DFT results

According to r²SCAN+U, FeAl(BO3)2 [R-3, no. 148] (temperature: 300) has a relative weight of four-phonon processes in the scattering of heat-conducting phonons at 300 K (r2SCAN+U Boltzmann transport) of 3.3 % and a Λ_50 (r2SCAN+U phonon BTE, 300 K) of 45.6 nm.

According to r2SCAN meta-GGA, the (100) surface of LaNiH4 [Cmcm] (no spin) has a surface formation energy of 1.0 J/m^2.

At the DFT (PBEsol) level, Hf2AlC MAX phase [P63/mmc, no. 194] shows an E_f of -0.7 eV per atom.

At the r²SCAN+rVV10 level, KCd6ScTe8 [P-3m1] shows a K_0 of 39 GPa.

At the r²SCAN+rVV10 level, the (001) surface plane of Hf3Te2 [I4/mmm, no. 139] shows a WF of 4.1 eV.

According to r2SCAN meta-GGA, TiNb4Al [P4/mmm, no. 123] (spin-orbit: if heavy) has an Allen-Dynes logarithmic average frequency ω_ln (r2SCAN, any SOC correction included) of 16.0 meV, a clean-limit London penetration depth (r2SCAN, with any spin-orbit correction) of 59 nm, an intrinsic coherence length ξ_0 (r²SCAN, SOC-corrected where applicable) of 28 nm, a relative spread of the superconducting gap over the Fermi surface (r2SCAN, with any SOC correction) of 37 % and a product λ⟨ω²⟩ of EPC constant and mean square phonon frequency in r2SCAN, with any SOC correction of 307 meV².

At the r2SCAN meta-GGA level, Nb5TcNi2B6 [Amm2, no. 38] (spin-orbit: if heavy) shows a phonon-limited resistivity at 300 K along the most conductive direction (r2SCAN, with any spin-orbit correction) of 24.33 μΩ cm, a ρ_max/ρ_min over directions (r2SCAN, SOC-corrected where applicable) of 1.83, an electrical resistivity due to phonon scattering at 77 K in the Ziman approximation, using r2SCAN with any correction for spin-orbit interaction of 3.17 μΩ cm, a phonon-limited temperature coefficient of resistivity α (300 K) of 0.424 % per K, a r2SCAN Drude scattering time τ of electrons at 300 K, including any SOC correction of 14.4 fs and a ħω_p (r2SCAN, incl. any SOC correction) of 3.24 eV.

At the r2SCAN meta-GGA level, the (0001) surface plane of Co2AlSi2 [P3m1, no. 156] (nonmagnetic calculation) shows a surface formation energy of 1.9 J/m^2.

According to r²SCAN, from the optical spectrum, HfNb2S9 [P21/m, no. 11] has a plasma frequency of the conduction electrons of 4.73 eV.

According to Boltzmann equation in the hybrid HSE06, α-Ga4GeO8 (temperature: 300) has a HSE06 lattice thermal conductivity κ_lat at 300 K, averaged over x, y and z of 14.9 W m⁻¹ K⁻¹, a lowest directional lattice thermal conductivity at 300 K from the Boltzmann transport equation with HSE06 of 9.20 W m⁻¹ K⁻¹, a max-to-min anisotropy ratio of the phonon thermal conductivity at 300 K from HSE06 BTE calculations of 2.41, a mean relative phonon linewidth at 300 K (BTE, HSE06) of 1.46 % and a HSE06 BTE fraction of phonon thermal conductivity arising from intermode tunneling at 300 K of 2.59 %.

According to r2SCAN meta-GGA, Ta2ReAu3 [P4/mmm, no. 123] has a K_0 of 206 GPa.

According to HSE06+D3, SnTe3O8 [Ia-3, no. 206] has an E_f of -1.2 eV per atom. As measured, SnTe3O8 (Ia-3) has a formation enthalpy of -1642 kJ/mol (cubic, 298 K, transpiration and drop calorimetry).

According to r2SCAN meta-GGA, Ca4TlSn3 [P4/mmm, no. 123] has an intermediate-to-maximum principal plasma frequency ratio of 0.90, a solar absorptance of a flat surface of 28 %, a T_vis (daylight, 10 nm thick film) of 51 %, a −ε′/ε″ (800 nm) of 1.73, a reflectance at 800 nm of 82 % and an absolute reflectance anisotropy between polarizations at 800 nm of 8 points.

According to r2SCAN meta-GGA, SrFe2O4 [P21] has a magnetic moment per atom of 0.0 Bohr magnetons per atom.

At the r²SCAN+rVV10 level, Ti2PTe2 [R-3m, no. 166] shows a calculated density of 5.73 g cm⁻³, a formation energy ΔE_cp relative to the most competing phases of -12 meV/atom, a cohesive energy of 4.72 eV per atom and a total density of states (TDOS) at E_F of 0.40 per eV per atom.

At the r2SCAN meta-GGA level, GdYC4 [Cmmm, no. 65] shows a magnetic moment per atom of 0.0 Bohr magnetons per atom.

At the Boltzmann equation in r²SCAN+rVV10 level, CuIn5Te8 [I-4m2, no. 119] (temperature: 300) shows a mean κ_lat at T = 300 K obtained by solving the phonon Boltzmann equation with r2SCAN force constants of 3.00 W m⁻¹ K⁻¹, a lowest directional κ_L at 300 K (r2SCAN, phonon BTE) of 2.99 W m⁻¹ K⁻¹, a κ_L,max/κ_L,min at 300 K (r2SCAN, BTE) of 1.01, a mean phonon Γ/ω at 300 K (r2SCAN BTE) of 1.29 % and a Wigner coherence term as a fraction of the total lattice thermal conductivity at 300 K (r2SCAN, Boltzmann transport) of 2.54 %.

According to r2SCAN meta-GGA, Ca2PdSi [P21/m, no. 11] has a calculated density of 3.61 g cm⁻³, a formation energy ΔE_cp relative to the most competing phases of 51 meV/atom, a cohesive energy of 3.91 eV per atom and a total density of states (TDOS) at E_F of 0.28 per eV per atom.

At the r2SCAN meta-GGA level, Y2WO6 [P212121] shows a calculated density of 6.50 g cm⁻³, a formation energy ΔE_cp relative to the most competing phases of 16 meV/atom and a cohesive energy of 7.00 eV per atom. In the lab, Y2WO6 (P21/m) shows a density of 6630 kg/m³.

According to HSE06, on the structure from r²SCAN+U, of the electrons alone, at long wavelengths, CaCoTi2O6 [R3, no. 146] has a linear birefringence of 0.118 and a refractive index n of 2.227.

According to r2SCAN meta-GGA, Sc3Zr5Ti [P-62m, no. 189] has an RMS Fermi velocity v_F,rms of 2.77 10⁵ m/s, an ω_p (E ∥ a) of 2.38 eV, an unscreened plasma frequency along b of 2.38 eV and a c-axis plasma frequency of 3.85 eV.

At the r2SCAN meta-GGA level, scandium orthoborate [P21/c, no. 14] shows a mean atomic volume of 10 Å³/atom. When ScBO3 (R-3c) is measured, the volume is 9.93 Å³/atom (diffraction).

At the r2SCAN meta-GGA level, Na3Li2BaNbNiAs4 [P1] shows an E_f of -0.7 eV per atom.

According to r²SCAN, from the Fermi surface, AgAuZn2 [Fm-3m] has a mean plasma frequency of 9.28 eV.

According to Boltzmann equation in PET-OMat, on a structure that the potential relaxed and DFT didn't, Sr3UO6 [P21/c] (temperature: 600) has an average fractional linewidth Γ/ω at T = 600 K from the phonon BTE with an ML potential of 15.00 %.

According to r2SCAN meta-GGA, Cu9Al3Si [P-43m, no. 215] has an E_f of -0.2 eV per atom.

At the r²SCAN+rVV10 level, the (011) surface plane of Hf2Ge3 [Pmmn, no. 59] shows a WF of 4.4 eV.

At the r2SCAN meta-GGA level, Gd2Mn2Ni5Cu3 [Cmcm, no. 63] shows a magnitude of the spin polarisation of the Fermi-level density of states of 34 % and an E(lowest non-FM order) − E(FM) of -96 meV per magnetic atom.

According to anisotropic Eliashberg theory in r²SCAN, Al3B8 [Fmmm] (spin-orbit: if heavy) has a superconducting transition temperature from anisotropic Eliashberg theory in r2SCAN, including any correction for spin-orbit coupling of 4.6 K.

According to r2SCAN meta-GGA, GdYCu2O4 [P-3m1, no. 164] has an E_f of -2.5 eV per atom.

At the r²SCAN+rVV10 level, SbBr4 [P-43m] shows a current spin polarization P (majority minus minority) of 0.00 %, an RMS Fermi velocity v_F,rms of 3.75 10⁵ m/s, a lowest plasma frequency ω_p along any direction of 2.32 eV, a ρ × λ of 34.5 10⁻¹⁶ Ω m², a product of bulk resistivity and mean free path along the most favourable axis of 34.5 10⁻¹⁶ Ω m² and a highest ρλ among the transport axes of 34.5 10⁻¹⁶ Ω m².

According to r2SCAN meta-GGA, Co25Ni4 [I-43m] has a maximum on-site magnetic moment of 2.06 Bohr magnetons, a saturation magnetization of 1.78 T, a magnitude of the spin polarisation of the Fermi-level density of states of 76 % and an E(lowest non-FM order) − E(FM) of 33 meV per magnetic atom.